formula  space group  case  measured  theory  remark  atomic volume [Å^3/atom]
YRu3AlSn  P63/mmc  -  -  PBEsol  -  17.9
MgAu2Ga  P63/mmc  -  volume 17.91 Å³/atom (297 K, diffraction)  PET-OMat-S (machine-learned potential)  -  18.7
chromium monoxide  P-62m  -  -  PBEsol  not the ground state; doubtful  9.5
La2Ni4AlSi3  P-4m2  -  -  r2SCAN  -  16.4
Ag3Cd  Pm-3m  -  -  PBEsol  -  17.4
Ru3Ir2Co5  P3m1  -  -  PET-OMat-S (machine-learned potential)  -  12.7
Y3MnAl3Ga2  P-62m  -  -  PBEsol  -  19.4
Nb2C  P-3m1  -1% biaxial strain in the (11-20) plane  -  vdW-DF2  -  14.7
SrNiZnSi  R3m  -  -  SevenNet-l3i5 (machine-learned potential)  -  20.1
Li2ZnSiS2Te2  C2  -  -  WC  -  23.2
iron platinum  R-3m  -  FePt (P4/mmm): volume 13.70 Å³/atom (diffraction)  SCAN  -  13.5
AgGaSTe  P3m1  -  -  LDA  -  22.5
SrMg2Au2In2  R-3m  -  -  rMS-RPBEl  -  24.7
C3BrN  P21/m  at 4 GPa  -  HSE06+D3  -  15.6
Cu3AgGa2Al2Te8  C2  +1.6% (001) biaxial strain  -  PBEsol  -  28.1
CsRbCu2F6  I422  pressure: 2 GPa  -  HSE06  -  15.2
RbPrS2  R-3m  -  volume 29.44 Å³/atom (293 K, diffraction)  PBEsol  -  28.2
Ag2S3  Fdd2  -  -  PBEsol  -  22.3
In4Sn4SbP3  P-43m  -  -  PBEsol  -  27.6
OsGaO4  P21/c  -  -  MACE-MPA-0 (machine-learned potential)  -  10.8
Fe3Al4  C2/m  -  -  r2SCAN  -  13.9
LiHoO2  R-3m  -  -  HSE06  -  12.2
CaCoOS  Cmc21  -  -  PBEsol  -  15.6
CdSnO2  Pmm2  -  -  PET-OMat-S+D3(BJ) (machine-learned potential)  -  17.0
Co3CuInSn  P3m1  -  -  PBEsol  -  13.3
AuGaSTe  Cc  -  -  HSE06  -  26.9
MgYPd  P63/mmc  -  -  PET-OMat-S (machine-learned potential)  -  21.9
La3Ru2Ge3  C2/m  -  -  r2SCAN+D3(BJ)  -  23.1
Co2Pt4AuCu  P4mm  -  -  PET-OMat-S (machine-learned potential)  -  14.4
CuAg5  Cmmm  -  -  SevenNet-l3i5 (machine-learned potential)  -  17.1
Ir8Ge  I4/mmm  +1% biaxial strain in the (110) plane  -  GFN1-xTB (tight binding)  -  14.0
TiFe2In  P4/mmm  -  -  r2SCAN  doubtful: it relaxed to a cell whose proportions differ from the given one's by over 8%  15.2